SrPd3O4 (Pm-3n): theory against experiment

Lattice constant a. In the lab it is 5.826 Å (cubic NaPt3O4 type, powder, diffraction) and 5.825 Å (NaPt3O4 type). Calculations give 5.852 Å with r2SCAN.

Band gap. Experiment gives 0.22 eV (cubic NaPt3O4-type, ceramic, transport measurements). Calculations give 0.00 eV with PBEsol with ACBN0's U's, 0.00 eV with r2SCAN, 0.00 eV with r²SCANh, 0.00 eV with r²SCAN+rVV10, 0.00 eV with PBE, 0.24 eV with HSE06 with spin-orbit coupling and 0.31 eV with HSE06.

Volume. In the lab it is 12.36 Å³/atom (diffraction). Calculations give 12.48 Å³/atom with r2SCAN, 12.83 Å³/atom with PBE, 12.34 Å³/atom with r²SCAN+rVV10, 12.31 Å³/atom with HSE06 and 12.33 Å³/atom with r²SCANh.